{"formula": "(110)-oriented zincblende CdTe surface", "sg": "F-43m", "case": "slab thickness = 4.5 Å", "xc": "DFT-LDA", "specific surface energy [J/m²]": 0.31}
{"formula": "Ti2CTe2", "sg": "I4/mmm", "case": "sheet, 2 layers", "xc": "rVV10", "workfunction [eV]": 4.67}
{"formula": "Na3AgIn2", "sg": "Fd-3m", "case": "neutral Ag vacancy, 24-atom cell", "xc": "DFT (PBEsol)", "average DOS within approximately ±0.4 eV of the Fermi level [states/eV per atom]": 0.353}
{"formula": "MgZnCl4", "case": "Cu_Zn in a sheet, Cu doping level: 16.7%", "xc": "HSE06+D3(BJ)", "calculated largest gap near EF [eV]": 3.224, "calculated ε(lowest unoccupied) − ε(highest occupied) [eV]": 2.611, "total spin moment per cell [Bohr magnetons]": 1, "largest local magnetic moment (spin contribution) [Bohr magnetons]": 0.682}
{"formula": "NiClI", "sg": "R3m", "case": "freestanding sheet, 1L", "xc": "revPBE", "net magnetic moment μ [μ_B/atom]": 0.67}
{"formula": "(100)-oriented Bi2Se3 surface", "sg": "Pnma", "case": "slab thickness = 11.7 Å", "xc": "DFT (PBEsol)", "IP [eV]": 5.29}
{"formula": "TaTiSi2", "sg": "Pmmm", "xc": "r2SCAN meta-GGA", "average DOS within approximately ±0.4 eV of the Fermi level [states/eV per atom]": 0.497}
{"formula": "(11-20)-oriented 2H-AgCoO2 surface", "case": "slab thickness = 5.8 Å", "xc": "r2SCAN meta-GGA", "electron affinity [eV]": 4.35}
{"formula": "L11 NiCu", "xc": "DFT (PBEsol)", "a-axis lattice constant [Å]": 2.472, "cell length c [Å]": 12.21, "ρ_calc [g/cm^3]": 9.424, "mean nearest-neighbor separation [Å]": 2.472, "shortest interatomic contact [Å]": 2.472}
{"formula": "(010)-oriented AlNbO4 surface", "sg": "Pnc2", "case": "slab thickness = 9.2 Å", "xc": "r2SCAN meta-GGA", "IP [eV]": 7.63}
{"formula": "PdCo2", "sg": "P63/mmc", "xc": "DFT (PBEsol)", "remark": "doubtful: it includes the strain energy of another functional's geometry", "formation enthalpy [eV/atom]": 0.25}
{"formula": "wurtzite GaN", "case": "Zn_Ga, Zn doping level: 12.5%", "xc": "DFT (PBE)", "a-axis lattice constant [Å]": 3.219, "cell length c [Å]": 5.272, "⟨d⟩ from the doped site to its 4 NNs [Å]": 2.021, "volumetric strain based on volume per atom [%]": 0.589}
{"formula": "(10-10)-oriented MgLiP surface", "sg": "P-62m", "case": "slab thickness = 5.7 Å", "xc": "HSE06@PBE", "calculated energy band gap [eV]": 1.04, "measured": "bulk MgLiP (F-43m): optical gap 2.43 eV (taken as a direct gap, at an unstated temperature)"}
{"formula": "BN", "sg": "P-6m2", "xc": "SCAN", "calculated direct band gap [eV]": 4.963, "measured": "BN (hexagonal (layered), P63/mmc): smallest direct gap 6.42 eV (film, 300 K, photocurrent excitation spectroscopy)"}
{"formula": "MgHgZnTe3", "sg": "P3m1", "xc": "r2SCAN meta-GGA", "formation enthalpy [eV/atom]": -0.58}
{"formula": "normal spinel Zn2SnO4", "case": "Zn_Sn⁰, supercell of 28 atoms", "xc": "BLYP+U", "remark": "doubtful: the moment doesn't fit the electron count, so bands are partly filled on this k-mesh", "calculated largest gap near EF [eV]": 1.099, "calculated ε(lowest unoccupied) − ε(highest occupied) [eV]": 0.000}